Computed values

Measurements on GdPt (Pnma) find a volume of 22.25 Å³/atom (diffraction). GdPt in Pnma was studied in HSE06+D3, where its average volume per atom equals 21.4 Å³ per atom.
Within HSEsol, cubic Laves phase LaPt2 is found to have a net magnetization of 0.00 μ_B/atom.
Experiment gives CoAs3 (Im-3) a bulk modulus of 101 GPa (skutterudite). Within PBEsol, skutterudite cobalt triarsenide is found to have a bulk modulus B_0 of 130 GPa.
As measured, AlN (P63mc) has a refractive index of 2.1 (infrared). 2H-aluminum nitride was studied in revPBE (remark: of the electrons alone, at long wavelengths), where its optical refractive index equals 2.14 and its optical anisotropy Δn equals 0.0521.